{"compound": "ZnO", "space_group": "P63mc, #186", "method": "DFT (PBE)", "density [g/cc]": 5.487, "average nearest-neighbour interatomic distance [Å]": 1.999, "a [Å]": 3.268, "unit-cell parameter c [Å]": 26.63, "mean bond length between the O site and its 4 nearest neighbours [Å]": 2.000, "experimental value": "ZnO (hexagonal, P63mc): density = 5.66 g/cm³"}
{"compound": "W2Re2S3Se5", "space_group": "P3m1", "method": "PBE+D3(BJ)", "density [g/cc]": 9.154, "average nearest-neighbour interatomic distance [Å]": 2.463, "a [Å]": 3.214, "unit-cell parameter c [Å]": 24.96, "mean bond length between the Re site and its 6 nearest neighbours [Å]": 2.470}
{"compound": "CdCo", "space_group": "P-6m2, #187", "method": "DFT (PBEsol)", "density [g/cc]": 9.653, "average nearest-neighbour interatomic distance [Å]": 2.730, "a [Å]": 2.775, "unit-cell parameter c [Å]": 4.420, "mean bond length between the Cd site and its 12 nearest neighbours [Å]": 2.752}
{"compound": "SiTa", "space_group": "I-4m2, #119", "method": "DFT (PBEsol)", "density [g/cc]": 10.56, "average nearest-neighbour interatomic distance [Å]": 2.517, "a [Å]": 4.834, "unit-cell parameter c [Å]": 2.812, "mean bond length between the Ta site and its 6 nearest neighbours [Å]": 2.616}
{"compound": "Sc3B5N8", "space_group": "C2, #5", "method": "DFT (PBE)", "density [g/cc]": 3.038, "average nearest-neighbour interatomic distance [Å]": 1.576, "a [Å]": 12.55, "unit-cell parameter b [Å]": 4.674, "unit-cell parameter c [Å]": 5.702, "lattice angle β of the conventional cell [°]": 100.3}
{"compound": "NbZrS2Te2", "space_group": "P-6m2", "method": "rVV10", "density [g/cc]": 5.722, "average nearest-neighbour interatomic distance [Å]": 2.745, "a [Å]": 3.520, "unit-cell parameter c [Å]": 13.62, "mean bond length between the Nb site and its 6 nearest neighbours [Å]": 2.541}
{"compound": "ordered GaP0.5As0.5", "space_group": "P3m1, #156", "method": "DFT (PBEsol)", "density [g/cc]": 4.775, "average nearest-neighbour interatomic distance [Å]": 2.382, "a [Å]": 3.909, "unit-cell parameter c [Å]": 6.448, "mean bond length between the Ga site and its 4 nearest neighbours [Å]": 2.402}
{"compound": "B2 RhTi", "method": "DFT (PBE)", "density [g/cc]": 8.339, "average nearest-neighbour interatomic distance [Å]": 2.692, "a [Å]": 3.108, "mean bond length between the Ti site and its 8 nearest neighbours [Å]": 2.692, "experimental value": "a = 3.126 Å (CsCl type, 1273 K, X-ray diffraction); RhTi (phase not stated): density = 8.31 g/cm³"}
{"compound": "MoK2Cl6", "space_group": "Fm-3m, #225", "method": "DFT (PBEsol)", "density [g/cc]": 2.825, "average nearest-neighbour interatomic distance [Å]": 2.600, "a [Å]": 9.689, "mean bond length between the Mo site and its 6 nearest neighbours [Å]": 2.364, "experimental value": "a = 9.85 Å (K2PtCl6 type)"}
{"compound": "ordered HfW0.5Mo0.5N2", "space_group": "P4mm, #99", "method": "DFT (PBE)", "density [g/cc]": 13.15, "average nearest-neighbour interatomic distance [Å]": 2.189, "a [Å]": 3.099, "unit-cell parameter c [Å]": 9.111, "mean bond length between the W site and its 6 nearest neighbours [Å]": 2.212}
{"compound": "MoAs2", "space_group": "I4/mmm, #139", "method": "PBE+D3(BJ)", "density [g/cc]": 8.672, "average nearest-neighbour interatomic distance [Å]": 2.733, "a [Å]": 3.345, "unit-cell parameter c [Å]": 8.414, "mean bond length between the Mo site and its 8 nearest neighbours [Å]": 2.733}
{"compound": "Ga3SbAs2", "space_group": "P3m1", "method": "DFT (PBE)", "density [g/cc]": 5.145, "average nearest-neighbour interatomic distance [Å]": 2.520, "a [Å]": 4.182, "unit-cell parameter c [Å]": 10.25, "mean bond length between the Sb site and its 4 nearest neighbours [Å]": 2.632}
{"compound": "HfSiC2", "space_group": "R3m", "method": "DFT (PBE)", "density [g/cc]": 7.168, "average nearest-neighbour interatomic distance [Å]": 1.979, "a [Å]": 3.316, "mean bond length between the Hf site and its 4 nearest neighbours [Å]": 2.143}
{"compound": "SnSiP2", "space_group": "P3m1", "method": "DFT (PBE)", "density [g/cc]": 3.078, "average nearest-neighbour interatomic distance [Å]": 2.354, "a [Å]": 3.712, "unit-cell parameter c [Å]": 9.439, "mean bond length between the Sn site and its 4 nearest neighbours [Å]": 2.857}
{"compound": "ordered Na0.5Rb0.5SnI3", "space_group": "P4/mmm, #123", "method": "DFT (PBE)", "density [g/cc]": 3.752, "average nearest-neighbour interatomic distance [Å]": 3.376, "a [Å]": 6.257, "unit-cell parameter c [Å]": 12.52, "mean bond length between the Na site and its 12 nearest neighbours [Å]": 4.370}
{"compound": "BaCaTi2O6", "space_group": "P4/mmm", "method": "DFT (PBEsol)", "density [g/cc]": 5.144, "average nearest-neighbour interatomic distance [Å]": 2.096, "a [Å]": 3.908, "unit-cell parameter c [Å]": 7.801, "mean bond length between the Ca site and its 12 nearest neighbours [Å]": 2.715}
{"compound": "TaVS5", "space_group": "I4mm", "method": "DFT (PBEsol)", "density [g/cc]": 2.997, "average nearest-neighbour interatomic distance [Å]": 2.215, "a [Å]": 6.259, "unit-cell parameter c [Å]": 11.10, "mean bond length between the V site and its 5 nearest neighbours [Å]": 2.218}
{"compound": "Sn2PdAu", "space_group": "P-3m1, #164", "method": "DFT (PBE)", "density [g/cc]": 10.21, "average nearest-neighbour interatomic distance [Å]": 2.799, "a [Å]": 4.212, "unit-cell parameter c [Å]": 5.727, "mean bond length between the Pd site and its 8 nearest neighbours [Å]": 2.799}
{"compound": "CrCoAs", "space_group": "P4/nmm", "method": "DFT-LDA", "density [g/cc]": 8.561, "average nearest-neighbour interatomic distance [Å]": 2.335, "a [Å]": 3.513, "unit-cell parameter c [Å]": 5.841, "mean bond length between the Cr site and its 9 nearest neighbours [Å]": 2.553}
{"compound": "ordered AlSb0.75P0.25", "space_group": "P-43m, #215", "method": "DFT (PBEsol)", "density [g/cc]": 3.922, "average nearest-neighbour interatomic distance [Å]": 2.514, "a [Å]": 5.977, "mean bond length between the Sb site and its 4 nearest neighbours [Å]": 2.642}
{"compound": "C15 CaIr2", "space_group": "Fd-3m", "method": "DFT (PBE)", "density [g/cc]": 12.94, "average nearest-neighbour interatomic distance [Å]": 2.835, "a [Å]": 7.582, "mean bond length between the Ca site and its 16 nearest neighbours [Å]": 3.178, "experimental value": "a = 7.545 Å (powder)"}
{"compound": "Zn3LaPAs2", "space_group": "P-6m2, #187", "method": "DFT-LDA", "density [g/cc]": 4.576, "average nearest-neighbour interatomic distance [Å]": 2.388, "a [Å]": 4.551, "unit-cell parameter c [Å]": 10.44, "mean bond length between the La site and its 3 nearest neighbours [Å]": 2.627}
{"compound": "LaTiSr2O6", "space_group": "Fm-3m, #225", "method": "r2SCAN meta-GGA", "density [g/cc]": 4.986, "average nearest-neighbour interatomic distance [Å]": 2.191, "a [Å]": 8.482, "mean bond length between the Ti site and its 6 nearest neighbours [Å]": 1.943}
{"compound": "Mo6CoPt", "space_group": "Pm-3", "method": "DFT (PBEsol)", "density [g/cc]": 11.70, "average nearest-neighbour interatomic distance [Å]": 2.484, "a [Å]": 4.902, "mean bond length between the Co site and its 12 nearest neighbours [Å]": 2.729}
{"compound": "WZrK2Se6", "space_group": "P4/mmm, #123", "method": "DFT (PBEsol)", "density [g/cc]": 5.211, "average nearest-neighbour interatomic distance [Å]": 2.724, "a [Å]": 5.100, "unit-cell parameter c [Å]": 10.13, "mean first-shell distance at the Se site [Å]": 2.528}
{"compound": "PdPtSi2", "space_group": "Pmc21, #26", "method": "DFT-LDA", "density [g/cc]": 10.20, "average nearest-neighbour interatomic distance [Å]": 2.414}
{"compound": "Fe2VSi", "space_group": "Fm-3m, #225", "method": "DFT (PBEsol)", "density [g/cc]": 7.369, "average nearest-neighbour interatomic distance [Å]": 2.408, "a [Å]": 5.560, "mean bond length between the V site and its 8 nearest neighbours [Å]": 2.408, "experimental value": "a = 5.67 Å (L2_1)"}
{"compound": "TiSnPb2O6", "space_group": "Amm2, #38", "method": "DFT (PBE)", "density [g/cc]": 7.518, "average nearest-neighbour interatomic distance [Å]": 2.041, "a [Å]": 3.871, "unit-cell parameter b [Å]": 7.775, "unit-cell parameter c [Å]": 9.934, "mean bond length between the Sn site and its 5 nearest neighbours [Å]": 2.049}
{"compound": "VSe2", "space_group": "Pa-3", "method": "PBE+D3(BJ)", "density [g/cc]": 5.975, "average nearest-neighbour interatomic distance [Å]": 2.511, "a [Å]": 6.147, "minimum pair distance r_min around V sites [Å]": 2.565}
{"compound": "PtAg2O2", "space_group": "R-3m, #166", "method": "DFT (PBE)", "remark": "doubtful", "density [g/cc]": 9.190, "unit-cell parameter c [Å]": 28.94}
{"compound": "BP", "space_group": "Fm-3m", "method": "DFT (PBE)", "density [g/cc]": 3.434, "average nearest-neighbour interatomic distance [Å]": 2.162, "a [Å]": 4.323, "minimum pair distance r_min around B sites [Å]": 2.162, "experimental value": "BP (cubic, F-43m): density = 2.9 g/cm³ (298 K)"}
{"compound": "Zn2SnO3", "space_group": "Cmc21, #36", "method": "DFT (PBE)", "density [g/cc]": 5.794, "average nearest-neighbour interatomic distance [Å]": 2.014, "a [Å]": 3.353, "unit-cell parameter b [Å]": 19.44, "unit-cell parameter c [Å]": 5.233, "mean bond length between the Sn site and its 4 nearest neighbours [Å]": 2.386}